Simulation summary

When Ru2TaIn (Fm-3m) is calculated with DFT (r2SCAN), the formation energy is -0.43 eV/atom. We ran hybrid DFT (HSE06) on Y4PoTe5 (Fdd2) and found that its calculated band gap is 1.08 eV. We ran DFT (r2SCAN) on V4GaSiC2 (P-6m2) and found that its density is 5.89 g/cm³, its energy above competing phases is 22 meV/atom, its cohesive energy is 5.76 eV/atom and its states at Fermi level is 0.41 per eV per atom. When bismuth hafnium telluride (Bi6Hf9Te16) (P3) is calculated with r2SCAN+rVV10, the elongation of the equilibrium shape is 1, the flatness of the equilibrium shape is 2.51, the share of the equilibrium shape on its main form of face is 49 %, the mean surface energy of the equilibrium shape is 0.32 J/m², the formation energy of a 5 nm particle is -0.623 eV per atom and the sphericity of the equilibrium shape is 0.79. When WC (P63/mmc) (no spin) is calculated with DFT (r2SCAN), the volume is 10.2 Å³/atom. In experiments on WC (P-6m2), the volume is 10.38 Å³/atom (300 K, diffraction). We ran hybrid DFT (HSE06) on GeTaO4F (P4/n) and found that its formation energy is -2.42 eV/atom. We ran DFT-PBEsol on the (10-10) face of lutetium yttrium molybdenum arsenide (Lu3Y3MoAs2) (P-62m) and found that its work function is 2.86 eV. We ran r2SCAN+rVV10 on B3AsO6 (C2) and found that its bulk modulus is 61 GPa. When the Y-Zn compound Y2Zn (Pnma) (compare: mixture) is calculated with DFT-PBEsol, the band gap in PBEsol is 0.00 eV. We ran RPBE on HfTi3C3N (Pm) and found that its adsorption energy of N by RPBE is 0.02 eV. When corundum-type indium(III) oxide (R-3c) is calculated with evGW0, the calculated band gap is 3.20 eV. As measured, it has a band gap of 3.0 eV (corundum type, approximate). We ran r2SCAN+rVV10 on Ba10Ge2O11 (R-3m) and found that its formation energy is -2.60 eV/atom. When P at the S position in LiCd2Zn2AlS6 (I-42d) is calculated with r2SCAN+rVV10, against HSE06's band edges, the defect's deepest level, from the nearer band edge is 1.25 eV, the defect's acceptor level, above the valence-band top is 1.25 eV, the defect's classical barrier to capture is 2.00 eV and the peak energy of the acceptor's emission is 1.74 eV. We ran the study of a defect (r2SCAN+rVV10, against HSE06's band edges, with one trapped carrier's self-interaction removed) on Ge at the As position in Bi7As9O24 (P1) and found that its dopant's formation energy in mid-gap is 1.58 eV. We ran r2SCAN+rVV10 on Zn4Se3Cl2 (I-4m2) and found that its bulk modulus is 35 GPa. We ran r2SCAN+rVV10 on Ag4W9S18I4 (C2) and found that its net magnetic moment is 0.00 μB/atom. We ran DFT (r2SCAN) on YbNiGe (Pnma) and found that its net magnetic moment is 0.00 μB/atom. When gallium tantalum telluride (GaTaTe) (P4/nmm) is calculated with DFT (r2SCAN), the net magnetic moment is 0.00 μB/atom. We ran DFT (r2SCAN) on the Mg-Pt-Tl compound Mg5Pt6Tl (P4/nmm) and found that its density is 12.36 g/cm³, its energy above competing phases is 47 meV/atom, its cohesive energy is 4.47 eV/atom and its states at Fermi level is 0.26 per eV per atom. We ran DFT (r2SCAN) on SrB5C2N3 (Cmcm) and found that its shear modulus is 67 GPa and its Young's modulus is 168 GPa. We ran the study of doping limits (r2SCAN+rVV10, against HSE06's band edges) on rubidium potassium tin oxide (RbKSn2O3) (P213) and found that its p-type doping limit above the valence-band top is -1.02 eV and its n-type doping limit below the conduction-band bottom is 0.15 eV. When Cs2K5SbTe2 (I4/mmm) is calculated with DD-r2SCANH with spin-orbit coupling, the excess of the least direct gap over the band gap by DD-r2SCANH is 0.00 eV. We ran DFT (r2SCAN) on Zn2V3AsO12 (P1) and found that its volume is 11.3 Å³/atom. We ran r2SCANh on Ca16AuTi15O48 (P1) and found that its volume is 11.2 Å³/atom.